Formula; Symmetry; Case; Functional; Remark; Volume [Å³/atom]; experiment
rhombohedral Co₂NiGe₂; R3m; -; optPBE-vdW; -; 12.4; -
SrCaSn2O6; Amm2; -; DFT-HSE06; -; 12.7; -
monoclinic BaSr₃Mg₂As₄; Cm; -; DFT-r2SCAN; -; 29.9; -
monoclinic Cu₄Zr₂Se₃S₃; Cm; -; DFT-HSE06; -; 20.5; -
rhombohedral MgCN₂; R-3m; -; AM05; -; 11.1; -
trigonal CsRbCd₂P₂; P-3m1; -; TM; -; 30.4; -
orthorhombic LuTiGe₄; Amm2; -; r2SCAN+SOC; -; 17.9; -
HfZrSe2Te2; P-3m1; -1% biaxial strain in the (0001) plane; vdW-DF3-opt1; -; 26.5; -
Ir5Ni; P4/mmm; -1% biaxial strain in the (110) plane; BEEF-vdW; -; 13.9; -
wurtzite BeS; -; -; PET-OMat-S (machine-learned potential); -; 14.5; -
Ag2HgGeTe4; I-4; -0.75% biaxial strain in the (001) plane; r2SCAN+D3(BJ)+SOC; -; 31.5; -
cubic Hf₃GeO₈; P-43m; -; r2SCAN-L; -; 10.6; -
AlGaTe3; P21/m; -; r2SCAN+rVV10; -; 32.0; -
monoclinic Ni₃Sn₄; C2/m; at 20 GPa; PET-OMat-S (machine-learned potential); -; 15.8; Ni3Sn4 (C2/m) at ambient pressure: volume 17.86 Å³/atom (diffraction)
rhombohedral CdZn₃S₃Se; R3m; -; SevenNet-0 (machine-learned potential); -; 22.5; -
YMoGe; P4/nmm; -; HISS; doubtful; 19.6; -
orthorhombic Na₃NbS₂Se₂; Fmm2; -; r2SCANh; -; 24.5; -
tetragonal SrCaO₂; P4/mmm; at 8 GPa; r2SCAN-L; -; 14.6; -
trigonal YSc₂Al₃N₆; P-3m1; -; PET-OMat-S (machine-learned potential); -; 10.5; -
CsAgSe; P63/mmc; -; DFT-PBEsol; -; 31.0; -
tetragonal TaNiCu₂; P4/mmm; -; DFT-r2SCAN; -; 12.8; -
cubic Ba₂TiFeO₆; Fm-3m; -; PET-OMat-S (machine-learned potential); -; 13.3; -
trigonal CaMg₅P₄; P-3m1; +1.6% biaxial strain in the (0001) plane; DFT-r2SCAN; -; 21.0; -
L12 Ni₃Sn; Pm-3m; +1.5% biaxial strain in the (001) plane; DFT-PBEsol; -; 12.6; unstrained Ni3Sn (Pm-3m): volume 13.03 Å³/atom (diffraction)